Computed values

Task: estimate the SevenNet-0 (machine-learned potential) result for orthorhombic BaPtAu4 (Cmmm, #65).
Answer: lowest optical phonon at the zone centre (negative if imaginary) 19.83 cm⁻¹

Task: estimate the PBEsol+D3(BJ) result for rhombohedral SrCO3 (strontium carbonate) (R3m, #160) (+2% [1-100] uniaxial strain) (remark: without LO-TO splitting).
Answer: highest zone-center phonon 1441 cm⁻¹
Experiment gives unstrained SrCO3 (Pnma) a highest zone-centre phonon of 1546 cm⁻¹ (298 K, Raman spectroscopy).

Task: estimate the LDA result for monoclinic BaSrC2O6 (Pm, #6).
Answer: electron effective mass 1.30 electron masses

Task: estimate the SG4 result for Ti5Te (Cmmm).
Answer: density of states within about 0.2 eV of the Fermi level 1.329 states/eV per atom

Q: What does HSE03+SOC give for orthorhombic Au6LiAg (Cmmm, #65) (+1.5% [010] uniaxial strain)?
A: The density of states within about 0.2 eV of the Fermi level is 0.230 states/eV per atom.

Q: What does evGW@r2SCAN give for trigonal BaPtSeO6 (P312, #149) (at the lattice parameters of BaPtTeO6)?
A: The calculated band gap is 4.23 eV.

Q: What does r2SCAN+rVV10 give for hexagonal Au3Cu (P6_3/mmc, #194)?
A: The volume is 15.9 Å³ per atom.
Measurements on Au3Cu (Pm-3m) find a volume of 15.76 Å³/atom (diffraction).

Task: estimate the rVV10 result for trigonal Ge2Sn3S7Se3 (P3m1, #156).
Answer: bulk modulus 37 GPa

Task: estimate the HSE12s+SOC result for rhombohedral Ti3S (R-3c, #167).
Answer: volume 16.6 Å³ per atom

Q: What does HSE06 give for tetragonal Zr2Ni2GeSi (P4mm, #99)?
A: The density of states within about 0.2 eV of the Fermi level is 0.357 states/eV per atom.

Task: estimate the SevenNet-l3i5 (machine-learned potential) result for rhombohedral CdPbBr6 (R-3, #148) (remark: without LO-TO splitting).
Answer: highest zone-center phonon 140 cm⁻¹

Q: What does PBEsol give for rhombohedral Ga5P2As2Sb (R3m, #160)?
A: The shear modulus (Hill average) is 40.33 GPa, the Young's modulus (Hill average) is 101.2 GPa, the elastic constant C11 is 127.0 GPa, the elastic constant C12 is 44.28 GPa, the elastic constant C13 is 33.92 GPa and the elastic constant C33 is 142.0 GPa.

Q: What does LDA give for BaSr2Te3 (P-3m1)?
A: The volume is 36.6 Å³ per atom.

Q: What does PET-OMAD-S (machine-learned potential) give for tetragonal TaAs (tantalum arsenide) (I4_1md, #109)?
A: The shear modulus (Hill average) is 90.94 GPa, the Young's modulus (Hill average) is 233.3 GPa, the elastic constant C11 is 288.6 GPa, the elastic constant C12 is 157.4 GPa, the elastic constant C13 is 126.5 GPa and the elastic constant C33 is 232.1 GPa.

Task: estimate the DD-RSH-CAM result for AlInGa2S4Se2 (P1).
Answer: calculated smallest direct gap 2.236 eV

Q: What does HSE06 give for tetragonal Sn4CdS3Se2 (I4mm, #107) (at the lattice parameters of Pb4CdS3Se2)?
A: The calculated smallest direct gap is 0.750 eV.

Task: estimate the PBEsol result for tetragonal Zn4S3Se (P-4m2, #115) (8 GPa).
Answer: static dielectric constant 8.5

Q: What does LDA give for tetragonal Ni5Au (P4/mmm, #123)?
A: The calculated band gap is 0.00 eV.

Q: What does PBEsol give for CaLaIrCu (P3m1)?
A: The resistivity times mean free path, ρλ (mean over directions) is 17.91 10⁻¹⁶ Ω m², the resistivity times mean free path, ρλ (in the basal plane) is 32.24 10⁻¹⁶ Ω m², the resistivity times mean free path, ρλ (along c) is 9.478 10⁻¹⁶ Ω m², the Poisson's ratio (Hill average) is 0.338, the longitudinal speed of sound in a polycrystal is 3.739 km/s and the transverse speed of sound in a polycrystal is 1.850 km/s.

Q: What does PBEsol give for In2B2AsSb3 (Pmm2)?
A: The volume is 24.0 Å³ per atom.

Task: estimate the PBEsol result for tetragonal Al2CTe (I-42d, #122) (remark: without LO-TO splitting).
Answer: highest zone-center phonon 720 cm⁻¹

Task: estimate the HSE06 result for ε-dititanium nitride (P4_2/mnm, #136) (remark: without LO-TO splitting).
Answer: highest zone-center phonon 662 cm⁻¹

Q: What does MS0 give for tetragonal TaRu3AlZn (I4/mmm, #139)?
A: The volume is 14.1 Å³ per atom.

Task: estimate the LDA result for monoclinic Li2ThGeSe2S2 (P2/m, #10).
Answer: bulk modulus 49 GPa